{"formula": "HfSnO4", "sg": "Cmmm", "xc": "PBE", "V/N [A^3/atom]": 12.7}
{"formula": "cubic perovskite caesium cadmium fluoride", "xc": "r2SCAN", "calculated smallest direct gap [eV]": 5.413}
{"formula": "ZrVSi2", "sg": "Pmc2_1", "xc": "PET-MAD-S 1.6 (machine-learned potential)", "polycrystalline shear modulus in the Voigt-Reuss-Hill approximation [GPa]": 93.53, "Young's modulus (Voigt–Reuss–Hill average) [GPa]": 232.6}
{"formula": "cubic lutetium dihydride", "xc": "PET-MAD-S 1.6 (machine-learned potential)", "remark": "without LO-TO splitting", "ω_max(Γ) [1/cm]": 1244, "expt.": "highest zone-centre phonon 1200 cm⁻¹ (powder, Raman spectroscopy)"}